We ran PBE on ordered In$_{0.5}$Al$_{0.5}$P$_{0.5}$Sb$_{0.5}$ (R3m) and found that its cell volume per atom is 28.2 Å³ per atom. We ran LDA on ordered Sc$_{0.75}$Al$_{0.25}$N (Cmmm) (uniaxial strain ∥ [001]: +1%) and found that its a-axis lattice constant is 6.122 Å, its b-axis lattice constant is 8.706 Å, its cell length c is 3.106 Å, its density is 4.371 g/cm^3, its mean nearest-neighbour distance is 2.154 Å and its minimum distance from Sc to its nearest neighbors is 2.178 Å. We ran PBE on Cr$_3$Ru$_3$AsP$_2$ (Amm2) and found that its a-axis lattice constant is 3.747 Å, its b-axis lattice constant is 10.70 Å and its cell length c is 6.172 Å. We ran PBEsol on C$_3$Si$_2$ (R3m) (+1% (0001) biaxial strain) and found that its CBM effective mass is 0.41 m₀. As measured, AgCrSe2 (hexagonal delafossite-type, polar R3m) has an ordered moment of 2.53 μB (for Cr, 1.5 K, neutron powder diffraction). We ran LDA on silver chromium diselenide (AgCrSe$_2$) (R3m) (ferromagnetic order) and found that its largest single-site spin moment (m$_{max}$) is 3.097 μB. When WMo3S8 (Pmm2) is calculated with GFN1-xTB (tight binding) (remark: doubtful: it relaxed to a cell whose proportions differ from the given one's by over 8%), the CBM effective mass is 0.83 m₀. We ran LDA (VWN) on the Mo-Ni-Sn compound MoNi$_2$Sn (Fm-3m) (+1.5% equibiaxial strain in (001), other strain components zero) and found that its N(E) within ~0.2 eV of E$_F$ is 1.307 states/eV per atom, its average v$_F$ is 2.175 10⁵ m/s, its spin polarization P close to the Fermi level is 22.36 % and its largest single-site spin moment (m$_{max}$) is 0.450 μB. When ordered Ta$_{0.5}$Nb$_{2.5}$CN$_2$ (C2/m) is calculated with PBE, the N(E) within ~0.4 eV of E$_F$ is 0.374 states/eV per atom. When Heusler Ru2HfSn (Fm-3m) is calculated with MACE-MPA-0 (machine-learned potential), the B$_0$ is 221 GPa. We ran PBE+D3(BJ) on the tantalum molybdenum tin sulfide TaMoSn$_2$S$_8$ (Pmm2) (+0.5% (010) biaxial strain) and found that its N(E) within ~0.4 eV of E$_F$ is 0.397 states/eV per atom, its strain energy is 0.407 meV atom⁻¹ and its mean in-plane stress (negative in compression) is 0.712 GPa. When titanium orthosilicate (TiSiO$_4$) (I-4) is calculated with rigid-ion Morse (force field), the cell volume per atom is 20.0 Å³ per atom. Experimentally, NaGaO2 (Pna21) has a volume of 13.12 Å³/atom (diffraction). We ran PBEsol on sodium gallate (NaGaO$_2$) (Pna2$_1$) and found that its cell volume per atom is 13.2 Å³ per atom. When a free-standing 2D crystal of bismuth(III) sulfide (Bi$_2$S$_3$) (same cell size and shape as Bi$_2$Se$_3$) is calculated with r²SCAN+D3(BJ) (remark: doubtful), the harmonic mean of the directional hole effective masses is 0.932 m₀. When ordered LiCd$_{0.5}$Zn$_{0.5}$F$_3$ (R3) (-0.5% (11-20) biaxial strain) is calculated with SevenNet-l3i5 (machine-learned potential), the cell volume per atom is 11.7 Å³ per atom. We ran PBE on Tl$_2$Y$_2$S$_3$O (Pm) (+2% equibiaxial strain in (001), other strain components zero) and found that its calculated E$_g$ (direct) is 1.885 eV. When GeSi$_5$ (P3m1) (pressurized to 2 GPa) is calculated with PBE, the ΔV/V$_0$ is -2.233 %. In the lab, Ba0.5Sr0.5TiO3 (alloy, Pm-3m) shows an optical gap of 3.96 eV (film). When ordered Ba$_{0.5}$Sr$_{0.5}$TiO$_3$ (P4/mmm) (uniaxial strain ∥ [001]: +0.5%) is calculated with PBE, the calculated VBM–CBM gap is 1.73 eV. When RuCu2 (Fm-3m) is calculated with PBE, the heat of formation is 0.89 eV/atom. We ran PBEsol on zinc metagermanate ilmenite (pressurized to 3 GPa) and found that its calculated VBM–CBM gap is 2.51 eV. We ran PBE+U on CaCrB$_3$O$_7$ (Cmme) and found that its magnetic moment per atom is 0.25 μB/atom. We ran MACE-MPA-0 (machine-learned potential) on sodium bismuth sulfide (NaBiS$_2$) (I4$_1$/amd) and found that its cell volume per atom is 24.0 Å³ per atom. In the lab, unstrained Ta2O5 (Amm2) shows a band gap of 4.0 eV (powder, diffuse reflectance). When tantala (Ta$_2$O$_5$) (Pmm2) (uniaxial strain ∥ [010]: -1.2%) is calculated with HSEsol, the calculated VBM–CBM gap is 3.50 eV. When a free-standing 2D crystal of Bi$_2$Te$_2$Se is calculated with PBEsol+D3(BJ), the CBM effective mass is 0.09 m₀. When K2MgNiF6 (Fm-3m) (at 5 GPa) is calculated with B3LYP, the largest single-site spin moment (m$_{max}$) is 1.775 μB. As measured, unstrained CaB6 (Pm-3m) has a volume of 10.21 Å³/atom (diffraction). When calcium hexaboride (CaB$_6$) (Pm-3m) (uniaxial strain ∥ [001]: -2.25%) is calculated with PBE, the cell volume per atom is 10.0 Å³ per atom. We ran SCAN on iron (Fe) (Fm-3m) and found that its N(E) within ~0.2 eV of E$_F$ is 0.932 states/eV per atom, its average v$_F$ is 3.540 10⁵ m/s and its spin polarization P close to the Fermi level is -54.81 %. When a free-standing 2D crystal of ScSbSeTe$_2$ is calculated with optB88-vdW (remark: doubtful), the electron affinity is 5.12 eV. When full-Heusler Ni$_2$FeSi is calculated with PBEsol, the heat of formation is -0.32 eV/atom. In experiments on unstrained MgSc2S4 (Fd-3m), the volume is 21.43 Å³/atom (diffraction). We ran PBEsol on spinel magnesium scandium sulfide (-3% (001) biaxial strain) and found that its cell volume per atom is 20.7 Å³ per atom. When ordered CuI$_{0.25}$Cl$_{0.75}$ (P-43m) is calculated with PBEsol (remark: without LO-TO splitting), the highest optical phonon frequency at Γ is 236 cm-1. When Li3Cu3PAs (P3m1) (+2% uniaxial strain along [1-100]) is calculated with RPBE, the N(E) within ~0.2 eV of E$_F$ is 0.056 states/eV per atom. We ran r²SCAN on the hafnium tantalum niobium carbide HfTaNb$_2$C$_4$ (Cmmm) (pressurized to 4.5 GPa) and found that its distance from Nb to its farthest first-shell neighbor is 2.247 Å and its ΔV/V$_0$ is -1.429 %.